{"compound": "SnSiO4", "space_group": "Pnc2", "method": "DFT (r2SCAN)", "calculated smallest direct gap [eV]": 2.893}
{"compound": "AuInAsCl", "space_group": "R3m", "method": "RPBE", "calculated smallest direct gap [eV]": 0.303}
{"compound": "ordered Si0.625Ge0.375", "space_group": "P-43m", "system": "(111) in-plane biaxial strain of -1.2%", "method": "GW (G0W0 from PBE)", "calculated smallest direct gap [eV]": 0.841}
{"compound": "TiSnS4", "space_group": "I-4m2", "method": "PBE0", "calculated smallest direct gap [eV]": 2.035}
{"compound": "CdZnTe2", "space_group": "P3m1", "system": "-0.8% uniaxial strain along [1-100]", "method": "HSE06@PBE", "calculated smallest direct gap [eV]": 1.544}
{"compound": "cubic perovskite BaTiO3", "method": "GW (G0W0 from PBE)", "calculated smallest direct gap [eV]": 3.161, "measured": "band gap = 3.41 eV (thermal gap from high-temperature equilibrium conductivity (above 600 C), conductivity minimum vs PO2)"}
{"compound": "Li2CuCl3", "space_group": "P-3m1", "system": "at 3 GPa", "method": "PBEsol0", "calculated smallest direct gap [eV]": 5.515}
{"compound": "InGa5Al2N8", "space_group": "I-4m2", "method": "PBE0@PBE", "calculated smallest direct gap [eV]": 3.618}
{"compound": "ordered Ge0.75Sn0.25O2", "space_group": "P2/m", "method": "r2SCAN+rVV10", "calculated smallest direct gap [eV]": 1.867}
{"compound": "Zr2HfO6", "space_group": "I4/mmm", "method": "GLLB-SC", "calculated smallest direct gap [eV]": 6.368}
{"compound": "K2NiF4-type Ca2SiO4", "method": "vdW-DF-cx", "calculated smallest direct gap [eV]": 5.178}
{"compound": "wurtzite AlN", "system": "at 10 GPa", "method": "GW (G0W0 from PBE)", "calculated smallest direct gap [eV]": 6.021, "measured": "AlN (2H, P63mc) at ambient pressure: band gap = 6.2 eV (direct)"}
{"compound": "RbAuSe", "space_group": "Cmcm", "system": "biaxially strained by +2.4% in the (100) plane, cell otherwise fixed", "method": "GW (G0W0 from PBEsol)", "calculated smallest direct gap [eV]": 3.149}
{"compound": "anatase-type ZrO2", "space_group": "I41/amd", "system": "+1% biaxial strain in the (001) plane", "method": "B3LYP", "calculated smallest direct gap [eV]": 6.009, "measured": "unstrained ZrO2 (monoclinic, P21/c): smallest direct gap = 5.3 eV (electron energy loss spectroscopy)"}
{"compound": "Hf2ZrS6", "space_group": "P-3m1", "system": "biaxially strained by -2.25% in the (0001) plane, cell otherwise fixed", "method": "HSE06@PBE", "calculated smallest direct gap [eV]": 2.481}
{"compound": "K2TaNbO6", "space_group": "P4mm", "system": "biaxially strained by +2% in the (001) plane, cell otherwise fixed", "method": "GW (G0W0 from PBE)", "calculated smallest direct gap [eV]": 3.385}
{"compound": "Cs2HfI6", "space_group": "Fm-3m", "system": "biaxially strained by +3% in the (110) plane, cell otherwise fixed", "method": "PBE0@PBE", "calculated smallest direct gap [eV]": 4.028}
{"compound": "Li8SiGeO8", "space_group": "Amm2", "system": "uniaxially strained by +1.6% along [010]", "method": "HSE06@PBE", "calculated smallest direct gap [eV]": 6.383}
{"compound": "LaH2F", "space_group": "P6/mmm", "system": "-3% strain along [11-20], no Poisson relaxation", "method": "DFT-PBEsol", "calculated smallest direct gap [eV]": 2.368}
{"compound": "B1 MgO", "system": "+3% strain along [111], no Poisson relaxation", "method": "GW (G0W0 from LDA)", "calculated smallest direct gap [eV]": 7.055, "measured": "unstrained MgO (Fm-3m): band gap = 7.67 eV (ground-state structure, not zinc-blende)"}
{"compound": "BiSb3Te6", "system": "isolated sheet, in-plane strain: +2%, biaxial", "method": "DFT-PBE", "calculated smallest direct gap [eV]": 0.930}
{"compound": "hexagonal InGaO3", "system": "uniaxially strained by +1.5% along [0001]", "method": "GW (G0W0 from PBE)", "calculated smallest direct gap [eV]": 3.066, "measured": "unstrained InGaO3 (β-Ga2O3 type, C2/m): band gap = 3.3 eV (approximate)"}
{"compound": "Au2BiSbS4", "space_group": "Cc", "system": "+0.5% uniaxial strain along [001]", "method": "DFT-PBE", "calculated smallest direct gap [eV]": 1.587}
{"compound": "4H-SiC", "space_group": "P63mc", "system": "+2.4% uniaxial strain along [1-100]", "method": "GW (G0W0 from PBE)", "calculated smallest direct gap [eV]": 4.170, "measured": "unstrained SiC (3C, F-43m): smallest direct gap = 5.8 eV (X5v-X1c critical point transition, assigned with band calculation, reflectivity)"}
{"compound": "W2MoO9", "space_group": "Cmmm", "method": "rSCAN", "calculated smallest direct gap [eV]": 1.325}
{"compound": "cooperite (PtS)", "method": "HSE06@PBE", "calculated smallest direct gap [eV]": 1.608, "measured": "band gap = 1.4 eV (powder, diffuse reflectance)"}
{"compound": "ordered AlP0.75As0.25", "space_group": "Cm", "method": "hybrid DFT (HSE06)", "calculated smallest direct gap [eV]": 2.458}
{"compound": "HfSnSeS3", "system": "isolated sheet, in-plane uniaxial ε = +1.6%, ⊥ shortest lattice translation", "method": "hybrid DFT (HSE06)", "calculated smallest direct gap [eV]": 0.994}
{"compound": "HfSiO4", "space_group": "I41md", "system": "at 10 GPa", "method": "HSE06@PBE", "calculated smallest direct gap [eV]": 5.386}
{"compound": "ordered Ge1.5Si1.5N4", "space_group": "Imm2", "system": "(001) in-plane biaxial strain of +1%", "method": "mBJ", "calculated smallest direct gap [eV]": 3.519}
{"compound": "Sc5Al2N7", "space_group": "R-3m", "system": "uniaxially strained by -1% along [0001]", "method": "DFT-PBEsol", "calculated smallest direct gap [eV]": 1.265}
{"compound": "In3Ga2ScN6", "space_group": "P3m1", "method": "LAK", "calculated smallest direct gap [eV]": 1.053}